Within DFT-LDA, CaF2-type cobalt disilicide (biaxially strained by -1.5% in the (111) plane) is found to have an average volume per atom of 12.1 Å3/atom. Experiment gives unstrained CoSi2 (Fm-3m) a volume of 12.87 Å³/atom (diffraction).
B2GaN4Sc [Amm2] was studied in GGA-PBEsol, where its theoretical minimum direct band gap equals 1.936 eV.
Within PET-OMat-S (machine-learned potential), Ru4GeSi3 [R3] is found to have a lowest Γ-point phonon frequency excluding acoustic modes (imaginary reported as negative) of 135.4 cm⁻¹.
Within r2SCAN meta-GGA, wurtzite copper hydride is found to have an average volume per atom of 8.0 Å3/atom. When it is measured, the volume is 8.36 Å³/atom (diffraction).
Within rSCAN, Ni2Si4TiZr [Pm] (biaxially strained by +3% in the (010) plane) is found to have a density of states N(E) averaged over approximately E_F ± 0.2 eV of 0.320 states/eV per atom.
BaCaPd4Sb4 [I4/mmm] was studied in DFT-LDA, where its density of states N(E) averaged over approximately E_F ± 0.2 eV equals 0.387 states/eV per atom.
layered LiO2Rh was studied in r2SCAN meta-GGA, where its average volume per atom equals 9.4 Å3/atom.
Ge5Si [P3m1] was studied in GFN1-xTB (tight binding) (remark: without LO-TO splitting), where its highest-frequency Γ mode without LO–TO splitting equals 317 cm⁻¹.
Within HSE06@PBE, AgLiNbO6Ta [R3] is found to have a theoretical minimum direct band gap of 3.979 eV.
A nanosheet of indium monosulfide was studied in GGA-PBEsol, where its E_vac − E_CBM equals 3.74 eV.
Within DFT-LDA, Pb3S2Se [P-3m1] is found to have a theoretical minimum direct band gap of 0.222 eV.
Ge4SSe2Te [Pm] (Pm-ordered, unlike-pair fraction 22%) was studied in rev-vdW-DF2, where its lattice parameter a equals 4.474 Å, its b lattice parameter equals 3.914 Å, its unit cell dimension c equals 11.03 Å, its crystal density equals 5.232 g/cm³ and its ⟨d_NN⟩ equals 2.560 Å.
AgCLiO3 [P21] (P21-ordered, unlike-pair fraction 67%) was studied in GGA-PBEsol, where its lattice parameter a equals 3.138 Å, its b lattice parameter equals 9.042 Å, its unit cell dimension c equals 4.846 Å, its crystal density equals 4.290 g/cm³ and its ⟨d_NN⟩ equals 1.537 Å.
tetragonal potassium hexabromostannate (+2% [100] uniaxial strain) was studied in GGA-PBE, where its unit cell dimension c equals 11.12 Å, its crystal density equals 3.482 g/cm³, its ⟨d_NN⟩ equals 2.841 Å, its shortest K–neighbor distance in the first coordination shell equals 3.498 Å, its longest center-to-vertex distance in the K coordination polyhedron equals 3.852 Å and its strain averaged over the two transverse directions equals -0.526 %. Experiment gives unstrained K2SnBr6 (phase not stated) a density of 3.783 g/cm³.
zinc germanium nitride [R3m] was studied in GGA-PBEsol (remark: without LO-TO splitting), where its highest-frequency Γ mode without LO–TO splitting equals 766 cm⁻¹. Experimentally, ZnGeN2 (Pna21) has a highest zone-centre phonon of 785.9 cm⁻¹ (single crystal, polarized micro-Raman).
elpasolite AlH6LiNa2 (-2% [110] uniaxial strain) was studied in PET-OMAD-S (machine-learned potential), where its average volume per atom equals 9.6 Å3/atom.
layered perovskite Sr2RuO4 [I4/mmm] (-3% biaxial strain in the (001) plane) was studied in GGA-PBEsol, where its average volume per atom equals 12.7 Å3/atom. Experimentally, unstrained Sr2RuO4 (I4/mmm) has a volume of 13.75 Å³/atom (diffraction).
Within rVV10, manganese(II) chloride [R-3m] (cell parameters taken from CoCl2) is found to have a modulus of rigidity (Hill average) of 17.09 GPa, a Young's modulus E in the Hill approximation of 45.49 GPa, an elastic stiffness constant C11 of 86.13 GPa, an elastic stiffness constant C12 of 36.68 GPa, an elastic stiffness constant C13 of 27.09 GPa and an elastic stiffness constant C33 of 59.44 GPa.
La2AgInSb4 [P-4m2] was studied in PET-MAD-S 1.6 (machine-learned potential), where its lowest Γ-point phonon frequency excluding acoustic modes (imaginary reported as negative) equals 21.74 cm⁻¹.
Within GGA-PBEsol, NbO10Ta3 [Amm2] (+1% [100] uniaxial strain) is found to have an average volume per atom of 17.4 Å3/atom.
Within GGA-PBE, AsTaTe4 [Cmmm] (0.5 GPa) is found to have an average volume per atom of 30.9 Å3/atom.
Within GGA-PBE, β-PbO2 [P42/mnm] (+1.6% uniaxial strain along [110]) is found to have a strain averaged over the two transverse directions of -0.172 %.
Hg2Nb2O7 [Fd-3m] (+1% biaxial strain in the (001) plane) was studied in HSE06+D3(BJ)-ATM (remark: doubtful: it includes the strain energy of another functional's geometry), where its E(ε) − E(0) equals 4.706 meV/atom.
Within MACE-MPA-0+D3(BJ) (machine-learned potential), HgZn5S6 [P3m1] is found to have an average volume per atom of 20.4 Å3/atom.
Al2GaInN4 [I-4] was studied in r2SCAN+D3(BJ)-ATM (remark: without LO-TO splitting), where its highest-frequency Γ mode without LO–TO splitting equals 726 cm⁻¹.
Pt3SSe5 [P3m1] (cell parameters taken from Sn3SSe5) was studied in PBE0, where its theoretical minimum direct band gap equals 1.880 eV.
Hf3Ni2Si3 [Cmcm] (+2% biaxial strain parallel to (001), zero out-of-plane strain) was studied in GGA-PBE, where its density of states N(E) averaged over approximately E_F ± 0.4 eV equals 0.495 states/eV per atom, its E(ε) − E(0) equals 13.87 meV/atom and its average in-plane stress (σ_xx + σ_yy)/2 (tensile > 0) equals 7.266 GPa.
Al2BiLaO6 [I-42m] (biaxially strained by -1.5% in the (001) plane) was studied in GGA-PBE, where its average volume per atom equals 10.9 Å3/atom.
Within GGA-PBE, half-Heusler titanium cobalt antimonide [F-43m] is found to have a theoretical VBM–CBM gap of 1.09 eV.
Within GGA-PBEsol, Cd2SeTe [P-4m2] is found to have a total-energy difference E − E(ordered R3m) of -4.087 meV/atom.
Within r2SCAN meta-GGA, titanium monoselenide [Pm-3m] is found to have a density of states N(E) averaged over approximately E_F ± 0.4 eV of 0.478 states/eV per atom.
Within HSE06 hybrid DFT, O6Si2Sn [C2] is found to have a theoretical VBM–CBM gap of 5.22 eV.